Simulation summary

Compound, Symmetry, Case, Functional, Remark, Result, observed
hexagonal manganese monophosphide, P6_3/mmc, -, PBEsol, not the ground state, mass density 5.988 g/cm^3; mean distance to the closest neighbouring atom 2.285 angstrom; unit-cell parameter a 3.181 angstrom; cell length c 5.436 angstrom; P-site bond length averaged over the 6 nearest neighbours 2.285 angstrom, MnP (Pnma): density = 5.706 g/cm³ (X-ray)
Heusler VCo2Al, -, -, PBEsol, without LO-TO splitting, highest Γ-point phonon frequency 363 cm^-1, -
molybdenum(IV) telluride, -, "free-standing 2D crystal, uniaxially strained in-plane by +4.5%, normal to a shortest lattice vector", Stillinger-Weber (force field), -, ΔE vs. the undeformed cell 18.02 meV per atom; uniaxial stress as force per unit width (positive for tension) 3.433 N/m, -
orthorhombic Nb3TaO8, C222, "ε_biax = +2% in the (100) plane, all other strains zero", PBEsol, -, "ΔE vs. the undeformed cell 9.630 meV per atom; average in-plane normal stress (+ tensile, − compressive) 6.671 GPa", -
monoclinic Ta2Nb2TiC5, Cm, (010) plane strained biaxially by -2.4%, PBE, -, unit-cell parameter a 10.20 angstrom; lattice constant b 3.196 angstrom; cell length c 7.534 angstrom; mass density 10.19 g/cm^3; mean distance to the closest neighbouring atom 2.155 angstrom; minimum first-shell distance around Nb 2.155 angstrom, -
RuBr3, P63/mcm, -2.4% biaxial strain in the (0001) plane, r2SCAN+rVV10, -, density of states within about 0.2 eV of the Fermi energy 0.689 states/eV per atom, -
B2 SiRu, -, -, PBE, -, formation energy -0.63 eV/atom, SiRu (phase not stated): formation enthalpy = -84.5 kJ/mol (298 K)
alpha-Sn, Fd-3m, -, PBE, -, bulk modulus 36 GPa, bulk modulus = 42.5 GPa (semiconducting form)
tetragonal AlZrCN, P4/mmm, (001) plane strained biaxially by -1.5%, PBEsol, -, unit-cell parameter a 3.077 angstrom; cell length c 4.577 angstrom; mass density 5.526 g/cm^3; mean distance to the closest neighbouring atom 2.176 angstrom; minimum first-shell distance around Al 2.176 angstrom; longest Al bond length in the first coordination shell 2.289 angstrom, -
tetragonal Ba2ZrSnO6, P4/mmm, (001) plane strained biaxially by -1.2%, HSE06@PBE, -, calculated band gap E_g 4.17 eV, "unstrained BaZr0.5Sn0.5O3 (alloy, Pm-3m): band gap = 4.2 eV (UV-vis diffuse reflectance at room temperature)"
cubic MnZn3, Pm-3m, -, optB88-vdW, -, density of states within about 0.2 eV of the Fermi energy 0.562 states/eV per atom; avg. Fermi velocity v_F 4.870 10⁵ m/s; spin polarization near the Fermi level -21.42 %; maximum atom-resolved spin moment 2.763 μ_B, "MnZn3 (α): ordered moment = 2.5 μB (for Mn, neutron diffraction)"
orthorhombic PbHg4Se5, Imm2, -, MACE-MPA-0 (machine-learned potential), -, formation energy -0.24 eV/atom, -
orthorhombic Co9Ag, Amm2, -, PBEsol, -, net magnetic moment μ 1.47 μ_B/atom, -
monoclinic SnSiO4, C2, "[001] axis strained by +3%, remaining dimensions unchanged", PBEsol, -, mean distance to the closest neighbouring atom 1.702 angstrom; minimum first-shell distance around Sn 1.921 angstrom; longest Sn bond length in the first coordination shell 1.945 angstrom, -
tetragonal ZrMnCu2, P4mm, lattice fixed to that of ZrTiCu2, LDA, -, density of states within about 0.4 eV of the Fermi energy 1.027 states/eV per atom; spin polarization near the Fermi level -25.31 %; maximum atom-resolved spin moment 3.354 μ_B, -
hexagonal WSeTe, P-6m2, lattice fixed to that of ReSeTe, rVV10, -, calculated smallest direct gap 0.690 eV, -
tetragonal Cu2InAlS4, I-4, (001) plane strained biaxially by -2%, PBE, -, "ΔE vs. the undeformed cell 4.264 meV per atom; average in-plane normal stress (+ tensile, − compressive) -1.648 GPa", -
hexagonal gallium mononitride, P6_3/mmc, -, MS2, -, energy relative to wurtzite 593.3 meV per atom, -
hexagonal TiReSe4, P-6m2, at 1.5 GPa, PBE+D3(BJ), -, unit-cell parameter a 3.371 angstrom; cell length c 12.00 angstrom; mass density 7.735 g/cm^3; mean distance to the closest neighbouring atom 2.526 angstrom; minimum first-shell distance around Re 2.518 angstrom; longest Re bond length in the first coordination shell 2.518 angstrom, -
Ba3ZrHf2O9, P4/mmm, -, PBEsol, without LO-TO splitting, highest Γ-point phonon frequency 734 cm^-1, -
HfNiSi4, Amm2, at 4 GPa, PET-MAD-S 1.6 (machine-learned potential), -, average volume per atom 13.6 Å3/atom, -
fcc iridium, -, -, PET-OMat-S (machine-learned potential), -, bulk modulus 334 GPa, "bulk modulus = 360 GPa (fcc, powder, 298 K, XRD compression EoS fit)"
antifluorite Rb2Te, Fm-3m, -, LDA, doubtful, hole effective mass m_h* harmonically averaged over directions 2.061 m_0, -
orthorhombic Ni2AuSn, Cmcm, "ε_biax = +2.4% in the (001) plane, all other strains zero", PBEsol, -, mean distance to the closest neighbouring atom 2.614 angstrom; minimum first-shell distance around Ni 2.601 angstrom; longest Ni bond length in the first coordination shell 2.836 angstrom, -
orthorhombic Si7C6Ge, Imm2, -, LDA, -, density of states within about 0.4 eV of the Fermi energy 0.071 states/eV per atom, -
tetragonal PbSi5N8, I-4, -, PET-MAD-S 1.6 (machine-learned potential), -, formation energy -0.72 eV/atom, -
tetragonal GeFe2O4, I-42m, -, PBE, not the ground state, average volume per atom 13.3 Å3/atom, GeFe2O4 (Fd-3m): volume = 10.63 Å³/atom (diffraction)
zinc-blende SiGe, -, (110) plane strained biaxially by +1.6%, MS2, -, "ΔE vs. the undeformed cell 6.965 meV per atom; average in-plane normal stress (+ tensile, − compressive) 3.138 GPa", -
rock-salt magnesium monosulfide, Fm-3m, -, PBEsol, -, calculated smallest direct gap 3.707 eV, -
orthorhombic iron(III) titanate, Cmc2_1, uniaxial strain ε = -1.5% along [100], PET-OMat-S (machine-learned potential), -, ΔE vs. the undeformed cell 1.533 meV per atom; uniaxial normal stress (compression negative) -2.734 GPa, -
rhombohedral VFeO3, R32, -, RPBE, -, density of states within about 0.2 eV of the Fermi energy 0.732 states/eV per atom; spin polarization near the Fermi level 19.08 %; maximum atom-resolved spin moment 3.604 μ_B, -
monoclinic Cr3MnS4, P2/m, -, PBEsol, not the ground state, density of states within about 0.2 eV of the Fermi energy 0.771 states/eV per atom; spin polarization near the Fermi level -10.52 %; maximum atom-resolved spin moment 2.751 μ_B, -